We ran PBE on cubic Lu$_{4}$Os$_{7}$Ge$_{6}$ (#229) and found that its density ρ is 14.31 g/cc, its E$_{coh}$ is 6.15 eV atom⁻¹ and its total density of states (TDOS) at E$_{F}$ is 0.97 per eV per atom.
When triclinic As$_{8}$P$_{8}$Te$_{4}$ (#2) is calculated with r²SCAN, the E$_{f}$ is 0.02 eV atom⁻¹.
When hexagonal hafnium nickel stannide (#186) (ISPIN = 1) is calculated with r²SCAN, the V/N is 18.1 Å^3/atom. When HfNiSn (F-43m) is measured, the volume is 18.76 Å³/atom (diffraction).
We ran r²SCAN on NaFe2O4 (P2/m) and found that its total magnetic moment per atom is 0.00 μB/atom.
We ran r²SCAN on Ti4Fe3Rh (Im-3m) and found that its elastic bulk modulus is 127 GPa, its elastic shear modulus is 76 GPa and its E is 190 GPa.
We ran r²SCAN+U on Rb4TiRuO6 (Amm2) and found that its V/N is 17.8 Å^3/atom.
When rhombohedral YbHfO$_{3}$ (#161) is calculated with r²SCAN, the total magnetic moment per atom is 0.00 μB/atom.
We ran r²SCAN+U+rVV10 on trigonal VTcBr$_{6}$ (#157) and found that its largest atomic magnetic moment is 2.25 μ_B, its magnetisation μ$_{0M}$ is 0.00 T and its energy of the lowest non-ferromagnetic order relative to the ferromagnetic state is -124 meV per magnetic atom.